According to r²SCAN+rVV10, KGe$_{3}$As$_{3}$(001) surface (space group Pnma) has a surface formation energy of 0.36 J m⁻². At the r2SCAN level, Cr$_{2}$LiB$_{6}$ (space group P6/mmm) shows a bulk modulus B$_{0}$ of 187 GPa. According to r2SCAN, Pt$_{6}$MnSc(113) surface (space group P4/mmm) has an E$_{vac}$ − E$_{F}$ of 4.82 eV. At the r2SCAN level, Ir$_{5}$Co$_{3}$(20$\bar{1}$) surface (space group C2/c) shows an E$_{vac}$ − E$_{F}$ of 5.24 eV. According to r2SCAN, the neutral $\mathrm{Vac_{S}}$ defect in Ga$_{2}$TeS$_{2}$ (space group I4$_{1}$md) has a vacancy-induced change in total magnetic moment of 0.00 μ_B. According to r²SCAN+rVV10, MoBa$_{3}$O$_{6}$(21$\bar{3}$4) surface (space group R$\bar{3}$) has an electron affinity at the semilocal level of 1.61 eV and a VBM depth below vacuum (semi-local functional) of 4.38 eV. At the r²SCAN for the defects, against the other code's G0W0 band edges level, MgSb2O4 (space group P42/mbc) shows a p-type pinning energy E$_{pin}$(p) − E$_{VBM}$(G₀W₀) of 1.68 eV and an n-type dopability limit E$_{C}$ − E$_{F}$ (E$_{C}$ from one-shot GW) of 0.13 eV. At the r²SCAN+rVV10 level, Tl2BeCl4 (space group Pnma) shows an E$_{f}$ of -1.48 eV/atom. At the PBEsol level, Ti$_{6}$CN (space group P$\bar{3}$1c) shows a G-modulus of 56 GPa and a Young modulus of 151 GPa. At the r²SCAN+U level, BeNi$_{7}$Sn$_{8}$B$_{16}$O$_{48}$ (space group R$\bar{3}$) shows a mass density of 5.13 g/cc and a ΔE vs. competing phases of 25 meV/atom. At the r²SCAN+D4 level, AgC3O3N2H3S (space group P21/c) shows a magnetic moment of 0.00 Bohr magnetons per atom. According to HSE06, PdTiSi (space group Pnma) has a calculated band gap E$_{g}$ of 0.00 eV. According to r2SCAN, Ni$_{19}$Ge$_{12}$(100) surface (space group C2) (no spin) has an E$_{vac}$ − E$_{F}$ of 4.90 eV. At the r2SCAN level, NaCl-type MnN(100) surface (remark: on (100), O next to Mn, H to N) shows a final-state energy for H$_{2}$O dissociation onto adjacent sites (r2SCAN) of -0.01 eV. At the r²SCANh level, Hg$_{6}$Cu$_{16}$BiTlGe$_{8}$S$_{32}$ (space group Cm) (no spin) shows an E$_{f}$ of -0.40 eV/atom. According to r²SCAN+rVV10, ZnMgSe$_{2}$ (space group P$\bar{4}$m2) has a calculated minimum direct band gap of 2.42 eV. According to HSE06, as a correction to r²SCAN+rVV10, cubic ZrBaO$_{3}$(100) surface (remark: from the mean of two faces 1.6 eV apart) has an ionization potential from the HSE06 hybrid functional of 5.44 eV and a HSE06 electron affinity of the most stable surface of 0.73 eV. At the r²SCAN+rVV10 level, TaInMg$_{2}$O$_{6}$ (space group R3) shows an E$_{f}$ of -2.81 eV/atom. At the r2SCAN level, Zr$_{9}$O$_{2}$N$_{4}$ (space group P$\bar{3}$c1) shows an atomic volume of 14.4 Å³ per atom. According to r2SCAN, the neutral $\mathrm{Vac_{Cu}}$ defect in roquesite (InCuS$_{2}$) has a vacancy-induced change in total magnetic moment of 0.00 μ_B. According to r²SCANh, Pt7Sn8ReS8 (space group P1) has an E$_{f}$ of -0.58 eV/atom. At the an optimally tuned hybrid (PBE-based, with a spin-orbit correction) level, hexagonal InYO$_{3}$ (space group P6$_{3}$cm) shows a calculated direct–fundamental bandgap difference (optimally tuned hybrid functional) of 0.29 eV. At the r²SCAN+rVV10 level, In$_{6}$S$_{7}$ (space group P2$_{1}$/m) shows an atomic volume of 22.9 Å³ per atom. Experiment gives it a volume of 22.86 Å³/atom (diffraction). At the r2SCAN level, InVRu$_{2}$(103) surface (space group P4/mmm) shows an E$_{vac}$ − E$_{F}$ of 4.42 eV.